Compound  Symmetry  Case  measured  Functional  Remark  Result
rock-salt titanium carbide  Fm-3m, #225  Ti-site Bi (BiTi), 1 out of 16  -  AM05  doubtful: it includes the strain energy of another functional's geometry  substitutional energy 9.58 eV
trigonal SnSi2  P-3m1, #164  (11-20) surface plane, 8.3 Å film with H-terminated surfaces  -  HSE06  -  computed Eg^dir 1.859 eV
tetragonal Au4NI  I-4m2, #119  (1 0 0) surface plane, film thickness 7.2 Å  -  PBEsol  -  computed Eg^dir 0.979 eV
Ga3AlN3P  Cm  (010) surface, 5.0 Å film  -  LDA  -  electron affinity (EA) 4.32 eV
antifluorite Li2S  Fm-3m  (111) surface, 16.5 Å film  -  revPBE+D3(BJ)  -  ionization potential 4.61 eV
LaTaO4  Cmc21  -  volume = 13.61 Å³/atom (diffraction)  MACE-MPA-0 (machine-learned potential)  -  volume 14.1 A^3/atom
monoclinic AlBNP  Cm, #8  (0 1 0) surface plane, film thickness 4.6 Å  -  LDA  -  D(E) averaged from about 0.2 eV below to about 0.2 eV above EF 0.299 states/eV per atom
La2Ni2In  P4/mbm  (100) surface, 7.5 Å film  -  PET-OMat-S (machine-learned potential)  -  surface formation energy 0.95 J/m2
W2ReS5Se  -  2D sheet  -  PBEsol  -  ΔEf -0.66 eV/atom
monoclinic MnPd4Zn  P2_1/m, #11  (0 1 0) surface plane, film thickness 6.2 Å  -  MACE-MPA-0 (machine-learned potential)  not the ground state  surface formation energy 1.43 J/m2
monoclinic MgAl5  C2/m, #12  (0 1 0) surface plane, film thickness 5.8 Å  -  r2SCAN  -  E_vac − EF 4.11 eV
rhombohedral BiSbSeTe2  R3m, #160  2D sheet, 1 ML  -  PBE  -  ionization potential 5.16 eV
monoclinic AgAl6  C2/m, #12  (1 0 0) surface plane, film thickness 13.0 Å  -  PBE  -  computed bandgap 0.00 eV
diyttrium carbide electride  -  -  -  r2SCAN  -  D(E) averaged from about 0.2 eV below to about 0.2 eV above EF 0.769 states/eV per atom; mean magnitude of the group velocity on the Fermi surface 2.369 10⁵ m/s
orthorhombic HfV3  Cmmm, #65  (0 1 0) surface plane, film thickness 9.2 Å  -  PET-OMAD-S (machine-learned potential)  -  surface formation energy 1.69 J/m2
chalcopyrite BeSiAs2  -  -  -  r2SCAN  -  volume 19.0 A^3/atom
wurtzite gallium nitride  P6_3mc, #186  (10-10) surface plane, film thickness 11.0 Å  GaN (P63mc): ionisation energy = 7.5 eV (p-type; sum of electron affinity and band gap)  PBEsol+D3  -  ionization potential 5.90 eV
InBP2  R3m  (11-20) surface, 3.6 Å film  -  LDA  -  electron affinity (EA) 4.42 eV
RbSn2AsBr2  P-6m2  neutral Rb interstitial, 24-atom cell, from the pure elements  -  PBEsol  -  defect formation enthalpy ΔHf -0.71 eV
tetragonal LaNbO4 (lanthanum niobate)  I4_1/a, #88  -  -  PBEsol  -  ΔEf -3.25 eV/atom
scheelite-type hafnium germanate  -  -  -  HSE06@PBE  -  computed bandgap 6.21 eV
orthorhombic TiOBr (titanium oxybromide)  Pmmn, #59  -  -  r2SCAN  doubtful: it includes the strain energy of another functional's geometry  ΔEf -2.41 eV/atom
Ti2SiGe  C2/m  (100) surface, 4.4 Å film  -  WC  -  E_vac − EF 3.69 eV
TaNbC2  P-3m1  Sb substituting for Nb, 25% Sb  -  r2SCAN  -  lattice parameter a 3.719 angstrom; c-axis length 9.050 angstrom; mean distance between the dopant and its 5 nearest neighbours 2.245 angstrom; ΔV/V (per-atom volumes) 3.231 %